We ran HSE06 with spin-orbit coupling where it matters, at 300 K on tolovkite (IrSbS) in P2₁3 and found that its density of states effective mass for electrons mde with the HSE06 hybrid functional is 3.89 mₑ.
We ran DFT (r2SCAN) on ZrTiN in Pmmn and found that its bulk modulus B0 is 162 GPa.
We ran Ziman's formula (on r2SCAN's electron-phonon coupling, with PBEsol's spin-orbit correction) on CuNbTe2 in P21/m and found that its temperature coefficient of the phonon-limited resistivity at 300 K (r2SCAN, with any spin-orbit correction) is 0.351 % per K.
When RbIrSi in P4/nmm is calculated with DFT (r2SCAN), the spin polarization of the current (negative for minority spin) is 0.00 %, the ωp,min over all directions is 0.15 eV, the largest plasma energy ħω_p along any direction is 2.51 eV, the resistivity–mean free path product is 63.0 10⁻¹⁶ Ω m², the resistivity–mean free path product along the most favorable axis is 42.1 10⁻¹⁶ Ω m² and the √⟨v_F²⟩ is 5.26 10⁵ m/s.
When C40 TaSi2 in P6422 is calculated with DFT (r2SCAN), the average volume per atom is 14 Å3/atom. When it is measured, the volume is 14.47 Å³/atom (diffraction).
When 10H-SiC in P3m1 is calculated with DFT (r2SCAN), the crystal density is 3.23 g cm⁻³, the energy above the lowest-energy combination of other phases is -294 meV per atom and the energy of cohesion is 6.44 eV per atom. In experiments on SiC (6H, P63mc), the density is 3.21 g/cm³ (calculated from cell, X-ray). In experiments on SiC (phase not stated), the cohesive energy is 283 kcal/mol (heat of vaporization).
We ran a photodiode's simulation (drift-diffusion, with HSE06's gap and AMSET on r2SCAN's bands) on Cd4TeS3 in I-42m (wavelength: 608, thickness: 2500, diameter: 30, bias: 5, gap: HSE06, bands: semilocal) and found that its bandwidth (BW) as a photodiode is 10.46 GHz, its QE at 608 nm is 100 %, its product of 3 dB bandwidth and QE is 10.46 GHz and its photocurrent density at saturation is 750.8 A/cm².
When the (011) facet of PdGe₂ in Pnnm is calculated with r2SCAN+rVV10, the surface energy γ is 1.1 J m-2.
When MnAs₂S₄ in C2/m is calculated with r2SCAN+rVV10, the magnetic moment per atom is 0.0 μB per atom.
When the (011) facet of MgFeTi₄O₁₀ in Amm2 is calculated with DFT (r2SCAN), the surface energy γ is 0.9 J m-2.
When Cu₂CdSiSe₂S₂ in C2 is calculated with AMSET without the carriers' screening of phonons (r2SCAN's bands fitted to HSE06's, with spin-orbit coupling), the Fröhlich scattering fraction for electrons in the impurity-free crystal at 600 K is 94 %, the AMSET n-type PF_best/PF_worst at 600 K and the optimal doping for the best axis is 1.2, the (S²σ)_max along the best-performing axis (n-type, T = 600 K, AMSET) is 5.6 μW/(cm K²), the electrical conductivity at an electron concentration of 10¹⁹ cm⁻³ and 600 K (AMSET) is 141 S/cm and the electron mobility at n = 10¹⁹ cm⁻³ and 600 K (AMSET) is 88 cm²/Vs.
When LaSbTe in P4/nmm is calculated with DFT (LDA), the magnetic moment per atom is 0.0 μB per atom.
When the (21-30) facet of Y₆FeSb₂ in P-62m is calculated with r2SCAN+rVV10, the surface energy γ is 1.1 J m-2.
When ordered Ga₀.₈₇₅Al₀.₁₂₅N in P3m1 is calculated with hybrid DFT (HSE06), the average volume per atom is 11 Å3/atom.
We ran DFT (r2SCAN) on Mg2Pd in Fd-3m and found that its formation energy from the elements is -0.5 eV per atom.
When Ti₄CN in P2₁/c is calculated with phonons alone in r2SCAN, at 300 K, the electronic mean free path ℓ at T = 300 K from r²SCAN, with any spin–orbit coupling correction included is 5.0 nm and the intrinsic (phonon-limited) resistivity ρe-ph at T = 300 K (r²SCAN plus SOC correction, if any) is 29.59 micro-ohm cm.
We ran r2SCAN+rVV10 on CaMo₆Se₈ in R-3 and found that its average volume per atom is 21 Å3/atom.
We ran DFT (r2SCAN) on the (01-15) surface of Ta4Ru in R-3m and found that its work function Φ is 4.7 eV.
When Zr3GaC in Pm-3m is calculated with DFT (r2SCAN), the modulus of elasticity in shear is 82 GPa and the tensile modulus is 207 GPa.
When the (001) facet of Sc₄GeTe₄ in C2/m is calculated with DFT (r2SCAN), the work function Φ is 4.9 eV.
We ran DFT (r2SCAN) on Ag2MgGeS4 in I-4 and found that its average volume per atom is 22 Å3/atom.
When chalcopyrite AgGaSe₂ in I-42d is calculated with HSE06 with spin-orbit coupling where it matters, at 300 K, the density of states effective mass for electrons mde with the HSE06 hybrid functional is 0.12 mₑ.
We ran DFT (r2SCAN) on Pd₄Au in Immm and found that its crystal density is 13.37 g cm⁻³, its energy above the lowest-energy combination of other phases is 13 meV per atom, its energy of cohesion is 4.00 eV per atom and its Fermi-level density of states is 1.26 per eV per atom.
When ZnGa4As4S in R3m is calculated with DFT (r2SCAN) (remark: without LO-TO splitting), the highest phonon wavenumber at q = 0 (without LO–TO splitting) is 344 cm⁻¹.
When Y₂Fe₂Si₂B in C2/m is calculated with DFT (r2SCAN), the bulk modulus B0 is 102 GPa.
When RhZn₇ in Fm-3m is calculated with DFT (r2SCAN), the calculated energy band gap is 0.0 eV.
When rock-salt YSe in Fm-3m is calculated with a learned potential, quasi-harmonic to first order, on a structure that the potential relaxed and DFT didn't, the MLIP-predicted c-axis CTE at 300 K is 12.3 ppm/°C.
When spinel Mg₂GeO₄ (temperature: 300, grain: 20) is calculated with DFT (PBEsol), the κL along the c axis at 300 K from the phonon BTE with PBEsol is 30.90 W/m-K.
We ran r2SCAN+rVV10 on the (001) facet of AgZn₂GaSe₄ in I-42m and found that its surface energy γ is 0.6 J m-2.
We ran the Bethe-Salpeter equation (on r2SCAN's bands) on ThNF in R-3m and found that its lowest singlet exciton binding energy from the Bethe–Salpeter equation is 0.519 eV and its energy difference ΔE between the first non-dark singlet state and the lowest singlet state is 519 meV.
We ran DFT (r2SCAN) on Y₆WO₁₂ in R-3 and found that its r2SCAN phonon thermal conductivity κph in the direction of best heat conduction at 300 K is 5.41 W/m-K.
We ran r2SCAN+U on MoP₂O₇ in C2 and found that its phonon mean free path at 50% cumulative lattice thermal conductivity at 300 K (BTE, r2SCAN+U) is 44.9 nm and its four-phonon scattering fraction for heat-carrying modes at 300 K from the Boltzmann transport equation with r2SCAN+U is 9.5 %.